Calculated properties

DFT-PBEsol gives intermetallic Co11Ga in P-3m1 (compare: mixture) a GGA-PBEsol atomic volume of 10.58 Å³ per atom, a PBEsol formation energy of -0.030 eV/atom and a largest magnetic moment on any atom in GGA-PBEsol of 1.65 μB.
DFT-PBEsol gives monoclinic nickel diphosphide (compare: structure) a GGA-PBEsol atomic volume of 14.21 Å³ per atom and a PBEsol formation energy of -0.435 eV/atom. Experimentally, it has a volume of 14.59 Å³/atom (diffraction) and a formation enthalpy of -30.9 kcal/mol, or -0.447 eV/atom (298 K).
DFT-PBEsol predicts that iron gallium boride (Fe2GaB2) in Cmmm (compare: mixture) has a GGA-PBEsol atomic volume of 8.96 Å³ per atom, a PBEsol formation energy of -0.296 eV/atom and a largest magnetic moment on any atom in GGA-PBEsol of 1.20 μB.
DFT-PBEsol predicts that CaCoSc2SbI4 in R3m (compare: mixture) has a GGA-PBEsol atomic volume of 30.82 Å³ per atom and a PBEsol formation energy of -1.202 eV/atom.
DFT-PBEsol gives ordered Ge0.5Si0.5O2 in C2/c (compare: mixture) a GGA-PBEsol atomic volume of 12.28 Å³ per atom and a PBEsol formation energy of -2.223 eV/atom.
DFT-PBEsol predicts that SrB12O19 in Pmn2_1 (compare: mixture) has a GGA-PBEsol atomic volume of 7.80 Å³ per atom and a PBEsol formation energy of -2.545 eV/atom.
DFT-PBEsol gives chromium tin fluoride (Cr2SnF8) in P-1 (compare: mixture) a GGA-PBEsol atomic volume of 14.14 Å³ per atom, a PBEsol formation energy of -2.504 eV/atom and a largest magnetic moment on any atom in GGA-PBEsol of 2.29 μB.
DFT-PBEsol gives Tb6Mg23 in Fm-3m (compare: mixture) (remark: 4f levels left out) a GGA-PBEsol atomic volume of 24.33 Å³ per atom and a PBEsol formation energy of -0.039 eV/atom.